Relaxed structures from a DFT study of C on Ga's site in GaP (F-43m)

They can include metastable forms and reference structures, such as a clean host or a free molecule. Learned potentials proposed many of the starting structures, and made any amorphous part.

A periodic cell (CGa26P27, charge -3), relaxed in r2SCAN with forces of up to 0.25 eV/Å left:
54
Lattice="-8.178 0 8.178 0 8.178 8.178 -8.178 8.178 0" pbc="T T T"
P -9.533 9.559 4.039
P -4.097 4.104 4.085
P -6.809 6.859 4.055
Ga -2.754 2.686 5.424
Ga -0.027 5.397 5.421
Ga -10.928 5.507 5.429
Ga -5.481 5.479 5.443
Ga -8.176 8.217 5.424
P -6.833 4.11 6.809
P -4.091 6.812 6.814
P -9.541 6.861 6.813
P -12.316 9.558 6.824
P -6.795 9.567 6.804
P -9.575 12.216 6.784
C -0.457 7.306 7.715
Ga -5.515 2.738 8.239
Ga -2.759 5.398 8.154
Ga -8.178 5.476 8.179
Ga -10.931 8.214 8.18
Ga -5.424 8.203 8.181
Ga -8.18 10.914 8.178
Ga -5.521 13.698 8.177
P -9.387 14.942 9.216
P -15.106 9.513 9.429
P -9.548 4.113 9.525
P -6.813 6.852 9.546
P -4.051 9.603 9.488
P -12.298 6.858 9.55
P -9.555 9.566 9.561
P -12.29 12.27 9.572
P -6.801 12.253 9.554
Ga -8.12 2.74 10.842
Ga -2.632 8.153 10.757
Ga -8.178 13.696 10.833
Ga -10.914 5.477 10.88
Ga -5.436 5.494 10.923
Ga -8.179 8.202 10.933
Ga -13.652 8.333 10.881
Ga -5.442 10.88 10.915
Ga -10.897 10.958 10.957
P -14.963 12.27 12.247
P -9.545 6.812 12.269
P -6.869 9.601 12.305
P -9.519 12.345 12.267
P -12.274 15.086 12.264
P -12.184 9.553 12.351
Ga -13.577 10.958 13.639
Ga -5.6 8.155 13.728
Ga -10.758 8.232 13.781
Ga -8.349 10.83 13.801
P -12.268 12.347 15.017
P -15.314 14.941 15.146
P -9.194 9.075 15.343
Ga -10.734 10.834 16.181

A periodic cell (CGa26P27, charge -3), relaxed in r2SCAN with forces of up to 0.17 eV/Å left:
54
Lattice="-8.178 0 8.178 0 8.178 8.178 -8.178 8.178 0" pbc="T T T"
P -6.83 6.85 4.044
P -9.54 9.55 4.044
P -4.106 4.093 4.072
Ga -2.753 2.689 5.426
Ga -5.499 5.463 5.423
Ga -8.183 8.21 5.426
Ga -0.003 5.454 5.456
Ga -2.686 8.182 5.497
P -6.812 4.084 6.824
P -9.531 6.839 6.817
P -4.116 6.797 6.801
P -12.309 9.543 6.815
P -6.804 9.556 6.813
P -9.573 12.243 6.784
C -0.51 7.587 7.686
Ga -2.734 5.443 8.173
Ga -8.178 5.454 8.181
Ga -10.926 8.204 8.171
Ga -5.441 8.184 8.185
Ga -2.634 10.784 8.168
Ga -8.184 10.924 8.175
Ga -13.652 10.893 8.254
P -9.421 15.106 9.169
P -15.093 9.524 9.436
P -9.534 4.085 9.548
P -12.309 6.851 9.526
P -6.813 12.285 9.535
P -6.799 6.807 9.558
P -4.071 9.522 9.567
P -9.544 9.551 9.554
P -12.267 12.278 9.564
Ga -8.235 13.756 10.784
Ga -10.785 16.233 10.812
Ga -10.933 5.466 10.86
Ga -8.17 8.184 10.92
Ga -13.678 8.3 10.853
Ga -16.275 10.898 10.881
Ga -10.892 10.943 10.942
Ga -5.461 10.883 10.9
Ga -13.58 13.653 10.956
P -9.557 6.8 12.246
P -6.784 9.512 12.296
P -12.235 9.552 12.296
P -14.971 12.284 12.275
P -9.494 12.277 12.295
P -12.225 15.041 12.298
Ga -13.591 10.941 13.64
Ga -10.905 13.628 13.63
Ga -8.184 10.775 13.73
Ga -13.716 16.212 13.76
P -12.238 12.274 15.038
P -15.368 15.117 15.135
P -9.355 9.173 15.192
Ga -13.742 13.762 16.285

A periodic cell (CGa63P64, charge -3), relaxed in r2SCAN:
128
Lattice="-10.904 0 10.904 0 10.904 10.904 -10.904 10.904 0" pbc="T T T"
Ga -8.19 8.192 0.011
Ga -10.892 8.192 2.713
P -12.246 12.266 4.041
P -4.088 4.083 4.084
P -6.814 6.81 4.091
P -9.516 9.554 4.076
Ga -8.175 8.194 5.444
Ga -10.903 10.907 5.42
Ga -13.622 13.59 5.413
Ga -5.451 5.447 5.453
P -6.82 4.083 6.816
P -9.535 6.818 6.81
P -4.085 6.803 6.82
P -12.268 9.546 6.802
P -6.799 9.538 6.819
P -15.009 12.251 6.799
P -9.537 12.263 6.806
P -12.275 14.96 6.786
Ga -8.187 5.443 8.191
Ga -10.908 8.18 8.169
Ga -5.425 8.194 8.193
Ga -13.639 10.903 8.169
Ga -8.168 10.907 8.173
Ga -16.395 13.59 8.186
Ga -10.9 13.628 8.168
Ga -13.641 16.296 8.169
Ga -10.934 19.02 8.169
P -9.539 4.083 9.548
P -12.268 6.82 9.54
P -6.808 6.816 9.537
P -15.006 9.546 9.54
P -9.538 9.541 9.538
P -4.062 9.546 9.55
P -12.27 12.267 9.538
P -6.803 12.265 9.541
P -15.022 14.96 9.534
P -9.54 14.989 9.541
P -12.303 17.648 9.507
P -17.766 12.266 9.562
C -11.309 20.433 10.498
Ga -10.903 5.441 10.905
Ga -13.639 8.18 10.9
Ga -8.17 8.178 10.907
Ga -16.387 10.907 10.906
Ga -10.905 10.904 10.903
Ga -5.421 10.909 10.909
Ga -13.64 13.628 10.908
Ga -8.169 13.631 10.901
Ga -16.38 16.328 10.914
Ga -10.907 16.366 10.901
Ga -13.642 19.019 10.877
Ga -19.161 13.57 10.983
P -12.085 20.3 12.004
P -20.568 12.139 12.144
P -4.049 12.291 12.236
P -12.26 4.083 12.269
P -14.998 6.818 12.273
P -9.539 6.819 12.27
P -12.27 9.541 12.271
P -6.807 9.547 12.267
P -17.731 9.553 12.292
P -15.002 12.263 12.272
P -9.541 12.268 12.268
P -17.741 14.977 12.266
P -12.268 14.989 12.268
P -6.804 14.988 12.269
P -15.026 17.686 12.27
P -9.524 17.695 12.284
Ga -13.475 21.769 13.454
Ga -13.617 5.444 13.621
Ga -16.364 8.194 13.634
Ga -10.901 8.179 13.639
Ga -13.635 10.907 13.641
Ga -8.173 10.903 13.635
Ga -19.136 11 13.575
Ga -21.73 13.571 13.551
Ga -16.368 13.635 13.639
Ga -10.908 13.631 13.639
Ga -5.427 13.608 13.611
Ga -8.179 16.343 13.63
Ga -19.073 16.356 13.639
Ga -13.635 16.358 13.633
Ga -16.339 19.087 13.636
P -14.939 20.495 14.918
P -12.271 6.816 15.001
P -14.989 9.538 15.01
P -9.541 9.547 15.003
P -17.709 12.257 15.003
P -12.267 12.265 15.007
P -6.814 12.268 14.996
P -20.447 14.977 14.971
P -14.989 14.99 15.001
P -9.54 14.988 15.004
P -17.714 17.738 14.999
P -12.268 17.734 14.982
Ga -19.073 13.635 16.344
Ga -21.798 16.329 16.334
Ga -10.919 16.368 16.347
Ga -13.645 19.107 16.32
Ga -16.369 21.763 16.344
Ga -13.615 8.195 16.384
Ga -16.331 10.93 16.381
Ga -10.899 10.909 16.389
Ga -13.636 13.63 16.382
Ga -8.199 13.608 16.382
Ga -16.356 16.362 16.356
Ga -19.077 19.086 16.375
P -12.26 9.547 17.747
P -17.712 14.99 17.723
P -12.271 15.019 17.714
P -20.443 17.687 17.689
P -15.006 17.755 17.706
P -14.948 12.242 17.766
P -9.573 12.29 17.761
P -17.794 20.494 17.774
Ga -16.331 13.63 19.077
Ga -10.995 13.625 19.144
Ga -19.079 16.358 19.078
Ga -13.647 16.375 19.065
Ga -16.391 19.107 19.067
Ga -13.5 10.965 19.214
Ga -19.257 21.769 19.239
P -14.998 15.02 20.442
P -17.729 17.734 20.445
P -12.124 12.227 20.591
P -20.707 20.3 20.628
Ga -13.571 13.626 21.718
Ga -16.365 16.368 21.794

A periodic cell (CGa63P64, charge -2, atomic moments summing to 0.5 μB), relaxed in r2SCAN with forces of up to 0.18 eV/Å left:
128
Lattice="-10.904 0 10.904 0 10.904 10.904 -10.904 10.904 0" pbc="T T T"
Ga -2.61 2.59 0.034
P -9.539 9.578 4.049
P -4.093 4.083 4.082
P -6.831 6.82 4.073
P -12.241 12.283 4.059
Ga -5.468 5.448 5.437
Ga -8.213 8.189 5.42
Ga -2.741 8.169 5.431
Ga -10.906 10.913 5.433
Ga -13.628 13.606 5.431
Ga -5.444 10.906 5.461
Ga -10.898 16.366 5.466
P -6.822 4.083 6.812
P -9.547 6.808 6.809
P -4.103 6.804 6.801
P -12.262 9.544 6.811
P -6.834 9.536 6.798
P -15.004 12.258 6.807
P -9.536 12.272 6.81
P -12.273 14.981 6.804
Ga -13.614 5.42 8.195
Ga -8.198 5.431 8.185
Ga -2.737 5.435 8.167
Ga -10.907 8.175 8.174
Ga -5.476 8.167 8.162
Ga -0.012 8.184 8.181
Ga -13.637 10.901 8.172
Ga -8.181 10.905 8.175
Ga -2.725 10.883 8.182
Ga -16.38 13.606 8.184
Ga -10.902 13.632 8.175
Ga -10.871 2.586 8.298
P -12.261 6.811 9.549
P -6.826 6.803 9.538
P -14.997 9.545 9.548
P -9.542 9.538 9.543
P -4.118 9.519 9.521
P -12.271 12.268 9.536
P -6.816 12.265 9.544
P -15.004 14.982 9.536
P -9.542 14.998 9.54
P -12.292 17.703 9.52
P -9.525 4.06 9.574
P -17.751 12.28 9.569
C -0.5 10.4 10.418
Ga -10.9 5.434 10.91
Ga -13.633 8.176 10.903
Ga -8.177 8.173 10.908
Ga -2.733 8.181 10.893
Ga -16.374 10.914 10.905
Ga -10.907 10.905 10.901
Ga -5.446 10.897 10.902
Ga -13.634 13.63 10.905
Ga -8.181 13.633 10.904
Ga -16.344 16.365 10.912
Ga -10.915 16.369 10.894
Ga -19.085 13.622 11.014
P -12.166 20.59 11.902
P -20.49 12.251 12.221
P -12.237 4.062 12.287
P -15.001 6.809 12.261
P -9.535 6.809 12.276
P -12.264 9.539 12.268
P -6.811 9.536 12.271
P -17.759 9.577 12.268
P -4.08 12.243 12.283
P -14.997 12.274 12.276
P -9.542 12.262 12.267
P -17.686 15.025 12.295
P -12.271 14.998 12.265
P -6.816 14.99 12.268
P -14.989 17.724 12.275
P -9.553 17.74 12.255
Ga -10.925 19.22 13.498
Ga -13.505 21.765 13.533
Ga -13.626 5.434 13.611
Ga -16.388 8.19 13.596
Ga -10.9 8.175 13.635
Ga -13.632 10.905 13.63
Ga -8.173 10.902 13.635
Ga -19.105 11.022 13.606
Ga -21.699 13.623 13.627
Ga -10.906 13.633 13.626
Ga -5.448 13.614 13.627
Ga -13.616 16.377 13.639
Ga -8.197 16.363 13.614
Ga -16.329 19.099 13.649
Ga -16.337 13.654 13.659
Ga -19.055 16.375 13.659
P -12.241 17.779 14.945
P -12.271 6.803 14.985
P -15.01 9.536 14.977
P -9.536 9.537 15
P -17.691 12.287 15.023
P -12.264 12.266 14.993
P -6.811 12.26 15.001
P -20.419 15.026 15.028
P -14.96 15.01 15.02
P -9.542 14.988 14.992
P -17.695 17.745 15.019
P -14.934 20.472 14.959
Ga -13.626 19.086 16.342
Ga -10.908 10.896 16.365
Ga -13.608 13.633 16.383
Ga -8.185 13.613 16.364
Ga -19.055 13.654 16.377
Ga -10.918 16.349 16.352
Ga -16.336 16.371 16.377
Ga -19.066 19.099 16.387
Ga -16.355 21.762 16.354
P -12.287 9.52 17.697
P -9.526 12.237 17.733
P -14.985 12.269 17.729
P -20.441 17.726 17.727
P -14.97 17.72 17.743
P -12.227 14.932 17.788
P -17.694 15.011 17.753
P -17.749 20.473 17.774
Ga -16.331 13.633 19.104
Ga -19.075 16.378 19.097
Ga -16.369 19.087 19.086
Ga -19.177 21.756 19.21
P -14.925 14.932 20.486
P -17.764 17.777 20.47
P -12.142 11.915 20.579
P -20.811 20.595 20.558
Ga -16.36 16.348 21.793
Ga -19.211 19.218 21.782

A periodic cell (CGa63P64, atomic moments summing to 0.5 μB), relaxed in r2SCAN with forces of up to 0.12 eV/Å left:
128
Lattice="-10.904 0 10.904 0 10.904 10.904 -10.904 10.904 0" pbc="T T T"
Ga -2.633 2.623 0.043
Ga -8.265 8.259 0.035
Ga -0.043 2.623 2.631
Ga -8.265 10.857 2.635
Ga -2.726 5.447 2.725
Ga -5.45 8.171 2.727
P -4.085 4.082 4.084
P -6.817 6.814 4.084
P -9.571 9.516 4.069
P -12.283 12.224 4.069
Ga -8.159 2.737 5.429
Ga -5.444 5.457 5.444
Ga -8.184 8.182 5.441
Ga -2.727 8.171 5.45
Ga -10.908 10.89 5.446
Ga -13.618 13.618 5.436
Ga -8.191 13.614 5.441
Ga -5.455 10.897 5.456
Ga -10.908 16.347 5.452
P -6.803 4.095 6.803
P -9.543 6.811 6.806
P -4.084 6.814 6.818
P -12.275 9.525 6.813
P -6.816 9.534 6.816
P -14.987 12.259 6.802
P -9.547 12.253 6.814
P -12.267 14.984 6.814
Ga -8.188 0.033 8.187
Ga -10.866 2.7 8.192
Ga -5.428 2.738 8.157
Ga -8.164 5.465 8.163
Ga -10.906 8.171 8.175
Ga -5.442 8.182 8.183
Ga -13.63 10.898 8.174
Ga -8.181 10.896 8.18
Ga -10.904 13.623 8.18
Ga -5.444 13.613 8.192
Ga -13.618 16.363 8.182
Ga -8.187 16.359 8.187
Ga -0.037 8.26 8.266
Ga -2.637 10.855 8.265
P -9.525 4.103 9.524
P -12.271 6.805 9.54
P -6.807 6.811 9.542
P -14.994 9.533 9.539
P -9.544 9.53 9.543
P -17.69 12.278 9.52
P -12.271 12.261 9.542
P -6.816 12.252 9.548
P -14.988 14.997 9.542
P -9.546 14.988 9.546
P -4.071 9.515 9.572
P -12.283 17.733 9.572
C -10.62 0.255 10.624
Ga -8.19 2.702 10.862
Ga -10.896 5.451 10.896
Ga -13.631 8.173 10.904
Ga -8.176 8.171 10.905
Ga -16.352 10.905 10.896
Ga -10.903 10.901 10.903
Ga -5.447 10.89 10.909
Ga -13.631 13.629 10.906
Ga -8.18 13.623 10.904
Ga -16.374 16.333 10.913
Ga -5.452 16.347 10.907
Ga -10.907 16.359 10.907
Ga -13.628 19.079 10.995
P -20.593 12.106 11.962
P -12.237 20.477 12.233
P -12.261 4.088 12.261
P -14.993 6.807 12.265
P -9.541 6.806 12.27
P -17.71 9.536 12.261
P -12.267 9.537 12.265
P -6.813 9.525 12.275
P -4.071 12.225 12.283
P -14.994 12.26 12.268
P -9.542 12.261 12.271
P -17.749 14.956 12.269
P -12.273 14.991 12.273
P -6.815 14.985 12.267
P -15.023 17.681 12.299
P -9.572 17.733 12.284
Ga -10.905 8.174 13.63
Ga -13.631 10.897 13.631
Ga -8.174 10.898 13.63
Ga -16.379 13.603 13.635
Ga -10.907 13.628 13.63
Ga -5.437 13.618 13.618
Ga -19.107 16.322 13.636
Ga -8.183 16.363 13.619
Ga -10.995 19.081 13.626
Ga -13.632 21.708 13.63
Ga -13.656 16.322 13.655
Ga -16.384 19.047 13.656
P -12.265 6.808 14.993
P -14.996 9.536 14.996
P -9.54 9.533 14.994
P -17.779 12.232 14.952
P -12.269 12.261 14.995
P -6.803 12.259 14.987
P -20.48 14.923 14.952
P -15.018 14.951 15.018
P -9.542 14.996 14.988
P -17.755 17.684 15.017
P -12.299 17.681 15.022
P -15.026 20.403 15.025
Ga -10.897 10.905 16.351
Ga -13.636 13.603 16.379
Ga -16.375 16.331 16.374
Ga -10.913 16.333 16.373
Ga -13.656 19.048 16.382
Ga -19.103 19.068 16.376
Ga -16.373 21.79 16.372
P -12.262 9.536 17.71
P -9.522 12.278 17.692
P -17.735 14.968 17.735
P -12.27 14.956 17.748
P -17.747 20.43 17.746
P -14.953 12.232 17.78
P -15.016 17.684 17.753
P -20.473 17.75 17.777
Ga -13.637 16.322 19.105
Ga -16.376 19.069 19.101
P -14.952 14.922 20.478
P -17.775 17.751 20.472
P -11.967 12.102 20.598
P -20.586 20.74 20.587

A periodic cell (CGa26P27, atomic moments summing to 0.5 μB), relaxed in r2SCAN with forces of up to 0.16 eV/Å left:
54
Lattice="-8.178 0 8.178 0 8.178 8.178 -8.178 8.178 0" pbc="T T T"
Ga -5.455 5.466 0.018
C -7.86 7.839 0.295
Ga -2.655 0.06 2.628
Ga -0.054 2.663 2.624
Ga -5.43 2.706 2.727
Ga -8.137 5.47 2.692
P -4.077 4.088 4.082
P -6.793 6.805 4.091
P -9.53 9.537 4.09
Ga -2.72 2.734 5.436
Ga -8.162 8.174 5.445
Ga -5.528 0.054 5.498
Ga -5.438 5.447 5.457
P -6.846 4.085 6.778
P -9.545 6.819 6.793
P -4.075 6.851 6.779
P -12.248 9.536 6.801
P -6.805 9.556 6.79
P -9.527 12.257 6.803
Ga -5.526 2.663 8.104
Ga -2.66 5.53 8.116
Ga -8.183 5.459 8.157
Ga -10.895 8.175 8.173
Ga -5.449 8.191 8.153
Ga -8.164 10.903 8.17
P -15.147 9.257 9.361
P -9.245 15.135 9.386
P -9.563 4.085 9.487
P -12.238 6.801 9.545
P -6.823 6.832 9.511
P -9.543 9.553 9.526
P -4.074 9.568 9.487
P -6.788 12.243 9.543
P -12.287 12.293 9.48
Ga -10.929 10.94 10.848
Ga -10.876 5.446 10.903
Ga -5.46 5.47 10.877
Ga -13.643 8.156 10.865
Ga -8.183 8.188 10.888
P -12.312 9.578 12.194
P -15.032 12.282 12.221
P -9.575 12.328 12.193
P -12.285 15.05 12.22
P -9.556 6.853 12.265
P -6.848 9.566 12.26
Ga -10.908 8.27 13.608
Ga -13.653 10.939 13.579
Ga -8.264 10.93 13.598
Ga -10.928 13.681 13.576
Ga -8.21 5.526 13.667
P -12.311 12.327 14.932
P -9.523 9.545 14.984
P -15.122 15.133 15.27
Ga -10.912 10.923 16.245

A periodic cell (CGa26P27, charge +1), relaxed in HSE06:
54
Lattice="-8.178 0 8.178 0 8.178 8.178 -8.178 8.178 0" pbc="T T T"
Ga -2.68 2.684 0.04
Ga -5.488 5.492 0.036
Ga -2.684 0.047 2.683
Ga -5.448 2.731 2.73
Ga -0.039 2.686 2.681
Ga -2.73 5.449 2.732
Ga -8.144 5.492 2.69
Ga -5.49 8.149 2.688
P -4.088 4.087 4.09
P -6.812 6.816 4.099
P -9.535 9.54 4.102
Ga -2.729 2.731 5.449
Ga -5.447 5.449 5.447
Ga -5.494 0.047 5.494
Ga -8.14 2.686 5.497
Ga -0.034 5.493 5.489
Ga -2.686 8.149 5.492
Ga -8.174 8.177 5.464
P -6.817 4.101 6.817
P -9.543 6.813 6.813
P -4.098 6.818 6.813
P -12.253 9.539 6.821
P -6.812 9.544 6.813
P -9.538 12.256 6.817
Ga -5.497 2.685 8.137
Ga -2.688 5.494 8.141
Ga -8.178 5.466 8.178
Ga -10.891 8.177 8.182
Ga -5.464 8.177 8.175
Ga -8.177 10.894 8.179
C -8.175 16.335 8.18
P -15.201 9.334 9.332
P -9.341 15.197 9.34
P -9.538 4.101 9.54
P -12.256 6.816 9.545
P -6.812 6.813 9.544
P -9.542 9.544 9.544
P -4.101 9.54 9.536
P -12.266 12.269 9.534
P -6.815 12.256 9.541
Ga -8.181 8.177 10.892
Ga -10.905 10.911 10.903
Ga -13.624 13.633 10.909
P -9.542 6.817 12.258
P -12.267 9.54 12.267
P -6.82 9.541 12.255
P -14.998 12.269 12.269
P -9.535 12.269 12.266
P -12.266 15.009 12.268
Ga -13.629 10.911 13.63
Ga -10.909 13.634 13.626
P -12.267 12.269 15.001
P -9.33 9.333 15.205
P -15.192 15.197 15.196

A periodic cell (CGa26P27, net moment 1 μB), relaxed in HSE06:
54
Lattice="-8.178 0 8.178 0 8.178 8.178 -8.178 8.178 0" pbc="T T T"
Ga -5.523 5.504 0.028
Ga -2.652 2.628 0.051
Ga -0.057 2.63 2.638
Ga -2.735 5.435 2.729
Ga -5.524 8.123 2.652
P -4.093 4.073 4.084
P -6.852 6.777 4.061
P -9.564 9.485 4.06
Ga -5.442 5.471 5.432
Ga -8.187 8.154 5.441
Ga -10.867 10.908 5.429
Ga -5.474 0.029 5.469
Ga -8.149 2.679 5.478
Ga -0.039 5.504 5.516
Ga -2.663 8.121 5.517
Ga -5.466 10.882 5.457
P -6.799 4.095 6.788
P -9.555 6.785 6.804
P -4.072 6.777 6.845
P -6.828 9.511 6.816
P -12.239 9.55 6.79
P -9.561 12.275 6.848
C -7.922 0.206 7.92
Ga -5.486 2.68 8.133
Ga -8.169 5.443 8.159
Ga -10.899 8.174 8.161
Ga -5.454 8.155 8.177
Ga -8.181 10.895 8.174
Ga -10.921 13.607 8.275
P -15.162 9.356 9.243
P -9.541 4.091 9.531
P -12.255 6.801 9.53
P -6.814 6.786 9.548
P -9.553 9.536 9.541
P -9.525 15.012 9.51
P -4.074 9.484 9.557
P -12.332 12.19 9.568
P -6.853 12.276 9.554
Ga -8.172 8.177 10.888
Ga -10.939 10.862 10.931
Ga -5.441 10.906 10.863
Ga -13.672 13.574 10.934
Ga -8.283 13.61 10.906
Ga -10.924 16.232 10.912
P -9.537 6.804 12.249
P -6.8 9.546 12.237
P -12.294 9.479 12.285
P -15.054 12.215 12.283
P -9.576 12.195 12.323
P -12.331 14.938 12.319
Ga -10.945 13.577 13.66
P -12.29 12.216 15.045
P -15.141 15.272 15.132
P -9.258 9.348 15.162

A periodic cell (CGa26P27, charge -2, net moment 1 μB), relaxed in HSE06 with forces of up to 0.11 eV/Å left:
54
Lattice="-8.178 0 8.178 0 8.178 8.178 -8.178 8.178 0" pbc="T T T"
Ga -2.631 2.602 0.03
P -6.821 6.848 4.035
P -9.523 9.562 4.045
P -4.108 4.089 4.068
Ga -2.754 2.686 5.424
Ga -5.509 5.448 5.416
Ga -8.185 8.194 5.424
Ga -0.015 5.466 5.453
Ga -2.717 8.165 5.467
Ga -8.146 2.596 5.552
P -6.802 4.065 6.836
P -9.535 6.818 6.814
P -4.124 6.788 6.784
P -6.815 9.549 6.812
P -12.308 9.557 6.835
P -9.58 12.251 6.777
C -0.498 7.646 7.693
Ga -8.18 5.437 8.182
Ga -2.734 5.458 8.162
Ga -10.926 8.188 8.169
Ga -5.446 8.174 8.174
Ga -8.197 10.924 8.165
Ga -13.645 10.897 8.289
P -9.446 15.133 9.174
P -12.32 6.855 9.54
P -15.077 9.515 9.454
P -9.547 9.544 9.544
P -6.822 12.283 9.529
P -9.522 4.061 9.562
P -6.805 6.805 9.551
P -4.08 9.512 9.567
P -12.243 12.294 9.573
Ga -10.939 5.452 10.849
Ga -8.224 13.744 10.79
Ga -10.791 16.277 10.827
Ga -8.184 8.172 10.914
Ga -13.677 8.309 10.861
Ga -16.239 10.898 10.892
Ga -10.882 10.933 10.941
Ga -5.468 10.891 10.891
Ga -13.581 13.663 10.954
P -9.575 6.792 12.238
P -6.787 9.506 12.28
P -12.236 9.552 12.294
P -14.961 12.3 12.299
P -9.475 12.259 12.298
P -12.224 15.044 12.305
Ga -13.594 10.93 13.65
Ga -10.904 13.606 13.628
Ga -13.702 16.269 13.747
P -9.396 9.189 15.146
P -12.237 12.259 15.054
P -15.356 15.139 15.101
Ga -13.736 13.75 16.307

A periodic cell (CGa26P27, charge -3), relaxed in HSE06:
54
Lattice="-8.178 0 8.178 0 8.178 8.178 -8.178 8.178 0" pbc="T T T"
Ga -5.432 2.729 2.745
Ga -8.158 5.505 2.715
P -9.524 9.566 4.041
P -4.072 4.119 4.107
P -6.779 6.869 4.081
Ga -10.932 5.535 5.424
Ga -8.168 8.227 5.431
Ga -10.911 10.862 5.447
Ga -8.192 13.586 5.44
Ga -8.259 2.771 5.514
Ga -5.427 5.519 5.471
P -6.798 4.138 6.822
P -9.536 6.867 6.817
P -4.047 6.859 6.841
P -12.316 9.564 6.831
P -6.798 9.58 6.821
P -9.575 12.234 6.784
C -8.588 14.998 7.766
Ga -10.842 2.773 8.099
Ga -13.637 5.506 8.196
Ga -8.166 5.498 8.188
Ga -10.924 8.225 8.185
Ga -5.416 8.225 8.193
Ga -8.174 10.956 8.183
Ga -10.918 13.587 8.168
Ga -13.715 10.876 8.263
P -9.356 14.876 9.277
P -15.132 9.425 9.401
P -4.042 9.599 9.53
P -9.53 4.139 9.559
P -12.274 6.87 9.577
P -6.798 6.866 9.559
P -9.536 9.578 9.558
P -12.302 12.267 9.562
P -6.78 12.275 9.573
Ga -16.269 10.877 10.819
Ga -10.782 16.312 10.767
Ga -10.886 5.518 10.928
Ga -8.163 8.226 10.942
Ga -13.663 8.34 10.872
Ga -10.91 10.945 10.944
Ga -13.6 13.674 10.935
P -14.972 12.269 12.235
P -9.515 6.856 12.307
P -12.201 9.539 12.332
P -6.825 9.6 12.315
P -9.541 12.348 12.269
P -12.273 15.124 12.261
Ga -13.589 10.945 13.623
Ga -10.739 8.283 13.793
Ga -13.766 16.311 13.753
P -12.264 12.346 14.993
P -9.356 9.549 15.181
P -15.256 14.875 15.177

A periodic cell (CGa26P27, charge -1, net moment 2 μB), relaxed in HSE06:
54
Lattice="-8.178 0 8.178 0 8.178 8.178 -8.178 8.178 0" pbc="T T T"
Ga -2.657 2.622 0.041
P -4.109 4.083 4.07
P -6.821 6.838 4.051
P -9.532 9.548 4.053
Ga -2.754 2.69 5.425
Ga -5.5 5.44 5.422
Ga -8.191 8.184 5.431
Ga -8.138 2.619 5.525
Ga -0.015 5.474 5.464
Ga -2.713 8.155 5.468
P -6.807 4.064 6.835
P -9.543 6.813 6.812
P -4.121 6.791 6.787
P -12.302 9.546 6.824
P -6.818 9.545 6.802
P -9.571 12.25 6.784
C -0.321 7.838 7.866
Ga -8.183 5.441 8.174
Ga -2.719 5.471 8.159
Ga -10.923 8.183 8.166
Ga -5.462 8.169 8.167
Ga -8.195 10.908 8.162
Ga -13.637 10.893 8.257
P -9.438 15.164 9.248
P -12.303 6.838 9.535
P -6.81 6.798 9.547
P -15.058 9.508 9.474
P -9.553 9.543 9.54
P -6.831 12.278 9.525
P -9.523 4.064 9.551
P -4.1 9.512 9.554
P -12.236 12.298 9.561
Ga -8.207 13.719 10.813
Ga -10.835 16.308 10.839
Ga -10.933 5.441 10.859
Ga -8.19 8.168 10.898
Ga -13.66 8.264 10.873
Ga -16.277 10.895 10.896
Ga -10.886 10.928 10.931
Ga -5.471 10.898 10.889
Ga -13.593 13.655 10.942
P -9.569 6.792 12.241
P -6.802 9.509 12.261
P -12.239 9.551 12.296
P -14.974 12.299 12.3
P -9.49 12.259 12.291
P -12.237 15.03 12.293
Ga -13.603 10.929 13.649
Ga -10.906 13.612 13.626
Ga -13.693 16.303 13.702
P -12.242 12.262 15.042
P -15.284 15.169 15.107
P -9.383 9.25 15.159
Ga -13.72 13.721 16.326

A periodic cell (CGa26P27, charge -1), relaxed in HSE06:
54
Lattice="-8.178 0 8.178 0 8.178 8.178 -8.178 8.178 0" pbc="T T T"
Ga -2.62 2.618 0.036
Ga -10.793 8.192 2.644
Ga -2.767 5.437 2.674
P -6.812 6.851 4.048
P -4.114 4.077 4.066
P -9.504 9.569 4.065
Ga -2.757 2.69 5.422
Ga -5.508 5.436 5.412
Ga -0.048 5.455 5.44
Ga -8.179 8.182 5.438
Ga -10.897 5.448 5.46
Ga -2.724 8.148 5.456
Ga -8.144 2.617 5.558
Ga -13.71 8.191 5.564
P -6.797 4.068 6.844
P -9.53 6.822 6.826
P -4.132 6.786 6.773
P -6.813 9.548 6.808
P -9.58 12.239 6.776
P -12.291 9.568 6.853
C -0.458 7.662 7.719
Ga -2.741 5.454 8.13
Ga -8.175 5.441 8.183
Ga -10.919 8.181 8.177
Ga -5.458 8.163 8.159
Ga -8.202 10.906 8.156
Ga -13.629 10.923 8.302
P -9.437 15.105 9.173
P -12.308 6.852 9.546
P -15.039 9.544 9.497
P -9.55 9.547 9.545
P -4.095 9.516 9.54
P -6.831 12.259 9.525
P -9.513 4.069 9.563
P -6.807 6.811 9.55
P -12.223 12.318 9.586
Ga -8.185 13.717 10.815
Ga -8.199 8.162 10.899
Ga -13.653 8.303 10.882
Ga -16.233 10.925 10.907
Ga -10.879 10.93 10.941
Ga -5.47 10.893 10.888
Ga -13.588 13.676 10.947
P -9.584 6.787 12.227
P -6.817 9.515 12.263
P -12.228 9.563 12.308
P -14.948 12.319 12.315
P -9.488 12.265 12.301
P -12.231 15.053 12.303
Ga -13.593 10.931 13.658
P -12.232 12.267 15.048
P -9.396 9.175 15.14
P -15.357 15.105 15.1
Ga -13.717 13.719 16.351
